DFT results

1. NaPt2BeB [Fdd2]: DFT (PBE) formation energy -0.43 eV/atom
2. Co5Y [#65], transition: Curie: PBE linear response, Monte Carlo Curie temperature by linear response 1094 K; vs expt.: Co5Y (P6/mmm): Curie temperature 987 K
3. HfO6SiSr2 [#225]: r2SCAN meta-GGA net magnetic moment 0.00 μB/atom
4. Ag2CdGeS4 [Pmn21]: HSE06 hybrid DFT calculated band gap 1.76 eV; vs expt.: Ag2CdGeS4 (Pna21): optical gap 2.32 eV (at an unstated temperature, by diffuse reflectance spectroscopy)
5. CdK4S4Zn [#82]: HSE06 hybrid DFT calculated least direct gap 3.21 eV
6. EuInRh2 [#63]: DFT (PBE) formation energy -0.38 eV/atom
7. Au2BaSe2 [#12]: r2SCAN meta-GGA electronic permittivity by r2SCAN 8.51
8. chalcopyrite magnesium silicon nitride: an optimally tuned hybrid (PBE-based) calculated excess of the least direct gap over the band gap, by the optimally tuned hybrid 0.22 eV, tuned share of exact exchange at short range 27.8 %, spread of the Wannier function that it's tuned on 1.34 Å²